{"formula": "LiBa₂NpO₆", "sg": "I4/m", "xc": "r²SCAN", "atomic volume [Å^3/atom]": 14.7}
{"formula": "Y2TcH6", "sg": "Fm-3m", "xc": "GGA-PBEsol", "atomic volume [Å^3/atom]": 9.7}
{"formula": "Sc₂MgGa₂", "sg": "P4/mbm", "xc": "r²SCAN", "atomic volume [Å^3/atom]": 19.9, "measured": "volume 20.07 Å³/atom (293 K, diffraction)"}
{"formula": "Li₂Rh₃Bi₃", "sg": "P6₃/mcm", "xc": "GGA-PBE", "atomic volume [Å^3/atom]": 19.5}
{"formula": "NaLi₂H₃", "sg": "P3̄m1", "xc": "r²SCAN", "atomic volume [Å^3/atom]": 9.9}
{"formula": "ZrSnF6", "sg": "Fm-3m", "xc": "r²SCAN", "atomic volume [Å^3/atom]": 21.5, "measured": "ZrSnF6 (P2/c): volume 13.83 Å³/atom (295 K, diffraction)"}
{"formula": "RhPd3H4", "sg": "Pm-3m", "xc": "GGA-PBEsol", "atomic volume [Å^3/atom]": 8.3}
{"formula": "TaMoH₃", "sg": "P4/nmm", "xc": "r²SCAN", "atomic volume [Å^3/atom]": 8.3}
{"formula": "KLiTiO3", "sg": "Cmcm", "xc": "HSE", "atomic volume [Å^3/atom]": 12.6}
{"formula": "half-Heusler TiIrSb", "xc": "r²SCAN", "atomic volume [Å^3/atom]": 19.3}
{"formula": "Li₃AgBr₄", "sg": "Pm3̄m", "xc": "r²SCAN+rVV10", "atomic volume [Å^3/atom]": 21.7}
{"formula": "CsSiBr₃", "sg": "R3m", "xc": "r²SCAN+rVV10", "atomic volume [Å^3/atom]": 34.4}
{"formula": "alpha′-Ca(BH4)2", "sg": "I-42d", "xc": "r²SCAN", "atomic volume [Å^3/atom]": 10.1}
{"formula": "KCoO₂", "sg": "I4̄2d", "xc": "r²SCAN+U", "atomic volume [Å^3/atom]": 14.8, "measured": "KCoO2 (P4/nmm): volume 14.36 Å³/atom (diffraction)"}
{"formula": "Li₄AgH₃", "sg": "R3̄m", "xc": "vdW-DF3-opt2", "atomic volume [Å^3/atom]": 10.0}
{"formula": "Pb₃O₂(CO₃)", "sg": "Pna2₁", "xc": "r²SCAN+rVV10", "atomic volume [Å^3/atom]": 15.9, "measured": "Pb3O2(CO3) (Pnma): volume 16.12 Å³/atom (diffraction)"}
{"formula": "NaGaO₂", "sg": "Pna2₁", "xc": "HSE", "atomic volume [Å^3/atom]": 13.2, "measured": "volume 13.12 Å³/atom (diffraction)"}
{"formula": "Ba₂VN₃", "sg": "Cmce", "xc": "r²SCAN+rVV10", "atomic volume [Å^3/atom]": 18.2}
{"formula": "LN-type ZnSnO₃", "xc": "r²SCAN+rVV10", "atomic volume [Å^3/atom]": 11.2}
{"formula": "SnSe", "sg": "R3̄m", "xc": "HSE06+D3", "atomic volume [Å^3/atom]": 26.8, "measured": "SnSe (Fm-3m): volume 27.27 Å³/atom (diffraction)"}
{"formula": "Ti3IrB4", "sg": "Pmmm", "xc": "r²SCAN", "atomic volume [Å^3/atom]": 10.1}
{"formula": "Sc₂OsIr", "sg": "Fm3̄m", "xc": "r²SCAN", "atomic volume [Å^3/atom]": 16.4}
{"formula": "Cs₂Bi₂ZrO₆", "sg": "R3̄m", "xc": "r²SCAN", "atomic volume [Å^3/atom]": 21.0}
{"formula": "K₂NaGaH₆", "sg": "Fm3̄m", "xc": "r²SCAN", "atomic volume [Å^3/atom]": 13.1}